PrSF (P4/nmm)
functional: r2SCAN+rVV10
atomic volume: 18.3 Å^3/atom
experiment: volume 18.06 Å³/atom (diffraction)

Ag8Cu8Hg8MnGe7S32 (I-4)
functional: r2SCAN meta-GGA
atomic volume: 21.4 Å^3/atom

CaLa5S8 (I-4)
functional: r2SCAN meta-GGA
atomic volume: 23.8 Å^3/atom

NiMnV4O12 (P-1)
functional: r2SCAN+U
atomic volume: 11.1 Å^3/atom

BeCdSi2As4 (I-42m)
functional: HSE06 hybrid DFT
atomic volume: 21.2 Å^3/atom

Y3GaO6 (Ia-3)
functional: r2SCAN meta-GGA
atomic volume: 13.6 Å^3/atom

Rh3BSb (P6_3/m)
functional: r2SCAN meta-GGA
atomic volume: 14.3 Å^3/atom

Pb31VSe32 (I4/mmm)
functional: r2SCAN+rVV10
atomic volume: 28.6 Å^3/atom